compound  symmetry  system  functional  remark  result  expt.
tetragonal ordered In0.75Ga0.25P  P-4m2  -  MACE-MPA-0+D3(BJ) (machine-learned potential)  -  lowest optical phonon at the zone centre (negative if imaginary) 61.91 cm⁻¹  -
In3Al3P2As4  Cm  +1.6% biaxial strain in the (010) plane, other dimensions held  PBEsol+D3  -  mean electron mass 0.07 electron masses  -
TiMo3CN3  P3m1  -  PET-MAD-S 1.6 (machine-learned potential)  -  elastic constant C44 175.4 GPa; Poisson's ratio (Hill average) 0.246; longitudinal speed of sound in a polycrystal 7.617 km/s; transverse speed of sound in a polycrystal 4.418 km/s; elastic Debye temperature 676.0 K  -
orthorhombic TaNbMo2P4  Imm2  (100) biaxial strain, ε = +1.6%  PET-OMat-S (machine-learned potential)  -  volume 15.5 Å³ per atom  -
VS2  -  sheet  DFT-PBE  doubtful: so small a gap may close between the k-points  computed band gap 0.07 eV  -
trigonal Ge2Y2Te5  P-3m1  -  r2SCAN+rVV10  -  density 5.736 g/cm³; mean distance to the nearest neighbour 2.981 Å; lattice constant a 4.298 Å; lattice constant c 17.39 Å; mean distance from the Y site to its 3 nearest neighbours 2.959 Å  -
monoclinic YAlTaNbO8  P2  uniaxial [010] strain of -1%  DFT-PBEsol  -  computed band gap 3.45 eV  -
orthorhombic tantala (Ta2O5)  Cmmm  -  DFT-PBE  -  longest distance from O to its first shell of neighbours 2.226 Å  -
orthorhombic HfVW2Si4  Pmm2  -  SCAN  -  density of states within about 0.2 eV of the Fermi level 0.515 states/eV per atom  -
hexagonal YMn6Sn4Ge2  P6/mmm  -  DFT-PBE  -  density of states within about 0.4 eV of the Fermi level 0.560 states/eV per atom; spin polarisation near the Fermi level -11.74 %; largest spin moment on one atom 2.158 μB  ordered moment = 2.19 μB (hexagonal, Ge on 2c, single crystal, for Mn, 1.5 K, single-crystal neutron diffraction)
tetragonal NaLi2F3  I4/mmm  uniaxial [001] strain of +2%, laterally clamped  HSE06@PBE  -  computed band gap 9.36 eV  -
L12 ZrAl3  Pm-3m  -  DFT-PBE  without LO-TO splitting  top optical phonon 319 cm⁻¹  -
Lu4In4AlGaN10  Pm  -  HSEsol  -  computed smallest direct gap 2.589 eV  -
trigonal AuNiPdSn  P3m1  -  DFT-PBE  doubtful  mean Fermi velocity 4.762 10⁵ m/s  -
In2Fe3AlO9  Cmcm  -  PBE+U  -  lattice constant a 9.912 Å; lattice constant b 5.721 Å; lattice constant c 12.20 Å  -
Li3As  P6/mmm  -  GW (G₀W₀@PBE)  -  computed band gap 1.85 eV  -